Computed values

Ti3Pd5 (P4/mmm), -0.8% biaxial strain in the (110) plane by HSE12s → energy relative to the unstrained cell 2.024 meV/atom, mean in-plane stress, positive in tension -2.731 GPa
cubic AlCr (Pm-3m, No. 221) by HSEsol (remark: not the ground state) → magnetic moment 1.46 μB per atom
LaVO4 (I41/a), at 1.5 GPa by SevenNet-0 (machine-learned potential) → volume 13.6 Å³ per atom; vs experiment: LaVO4 (P21/c) at ambient pressure: volume 13.90 Å³/atom (293 K, diffraction)
tetragonal B2NSb (I-42d, No. 122) by LDA → calculated band gap 1.20 eV
L12 Pt3Ni (Pm-3m), +4.5% shear strain between [110] and [001] by PBEsol → density of states within about 0.2 eV of the Fermi level 1.559 states/eV per atom, mean Fermi velocity 2.946 10⁵ m/s, spin polarisation near the Fermi level -43.34 %, largest spin moment on one atom 0.716 μB, shear stress 5.423 GPa
Hf3TiPd2 (P4mm), -2.4% biaxial strain in the (001) plane by r²SCAN (remark: without LO-TO splitting) → highest zone-center phonon 260 cm⁻¹
rhombohedral GaPd2La (R-3m, No. 166), constrained to the LaNi2Ga lattice by r2SCAN-L → density of states within about 0.2 eV of the Fermi level 0.596 states/eV per atom, mean Fermi velocity 4.932 10⁵ m/s
MnZnSn (P4/nmm), on the lattice of MnZnGe by HSE06 (remark: without LO-TO splitting) → highest zone-center phonon 253 cm⁻¹
ilmenite-type SnTiO3 (R-3) by PBEsol → lowest optical phonon at the zone centre (negative if imaginary) 82.66 cm⁻¹
AgNaCdSiS4 (I-4) by mBJ → electron effective mass 0.35 electron masses
zinc-blende GaSb (F-43m), at 4.5 GPa by B3PW91 → calculated band gap 1.50 eV; vs experiment: GaSb (zinc blende, F-43m) at ambient pressure: band gap 0.81 eV (0 K, low-temperature photoluminescence)
orthorhombic SnPb4S3Se2 (Imm2, No. 44), -1% equibiaxial strain in (100) by SevenNet-l3i5 (machine-learned potential) → energy relative to the unstrained cell 1.435 meV/atom, mean in-plane stress, positive in tension -0.840 GPa
tetragonal Al3Os2Ca (P4/mmm, No. 123) by SevenNet-0 (machine-learned potential) → elastic constant C44 40.91 GPa, Poisson's ratio (Hill average) 0.382, longitudinal speed of sound in a polycrystal 4.600 km/s, transverse speed of sound in a polycrystal 2.009 km/s, elastic Debye temperature 264.2 K
FeMn3B2 (Fmm2) by PET-OMat-S (machine-learned potential) → lowest optical phonon at the zone centre (negative if imaginary) 202.6 cm⁻¹
tetragonal Mg3BN3 (P4/mmm, No. 123) by r2SCAN0 → calculated smallest direct gap 2.539 eV
orthorhombic Al2BiLaO6 (Imm2, No. 44), [100] axis strained uniaxially by +1.5% by HSE06 → longest distance from Bi to its first shell of neighbours 3.058 Å, mean transverse strain -0.255 %
monoclinic VWN (C2/m, No. 12) by PBEsol (remark: without LO-TO splitting) → highest zone-center phonon 701 cm⁻¹
PtCoO2 (R-3m), -1.2% biaxial strain in the (0001) plane by vdW-DF-cx → mean Fermi velocity 4.996 10⁵ m/s, energy relative to the unstrained cell 4.594 meV/atom, mean in-plane stress, positive in tension -5.786 GPa
cubic Li2RbAs (Fm-3m, No. 225) by r²SCAN → hole mass (harmonic mean over directions) 0.308 m_e
cubic AlPt3 (Pm-3m, No. 221), -2.25% [111] uniaxial strain, lateral dimensions fixed by MACE-MPA-0 (machine-learned potential) → energy relative to the unstrained cell 9.949 meV/atom, uniaxial stress, positive in tension -9.718 GPa
laitakarite (Bi4Se3) (R-3m, No. 166), [1-100] axis strained uniaxially by -4.5% by MACE-MPA-0+D3(BJ) (machine-learned potential) (remark: without LO-TO splitting) → highest zone-center phonon 162 cm⁻¹
tetragonal Zn2Sr3Ba (P4mm, No. 99) by HISS → density of states within about 0.2 eV of the Fermi level 0.850 states/eV per atom
orthorhombic Au2SiSe3 (Imm2, No. 44) by PBEsol → volume 23.7 Å³ per atom
tetragonal BiSO (I4/mmm, No. 139) by HSE06 → calculated band gap 1.12 eV
trigonal Ga2V3HfN2 (P3m1, No. 156) by SevenNet-0 (machine-learned potential) (remark: without LO-TO splitting) → highest zone-center phonon 472 cm⁻¹
monoclinic Ag2NaKC4N4 (P2/m, No. 10), under 4 GPa by HSE06 → calculated smallest direct gap 4.071 eV
trigonal MgRbSbCl6 (P312, No. 149) by r²SCAN (remark: without LO-TO splitting) → highest zone-center phonon 292 cm⁻¹
rhombohedral AlPtSr2 (R3m, No. 160) by r²SCAN (remark: without LO-TO splitting) → highest zone-center phonon 300 cm⁻¹
monoclinic CdZnMg2Se4 (Cm, No. 8) by LDA+U → calculated band gap 1.43 eV
monoclinic Au2RbCs3HCl (Pm, No. 6) by HSE06 → formation energy -0.66 eV per atom
Cd2Zn3S2Se3 (Imm2), +1.5% biaxial strain in the (001) plane by r²SCAN → longest distance from Se to its first shell of neighbours 2.634 Å, strain normal to the (001) plane -1.925 %
TiMoZn4 (P4/mmm) by PBEsol → phonon-limited resistivity at 300 K 19.0 μΩ cm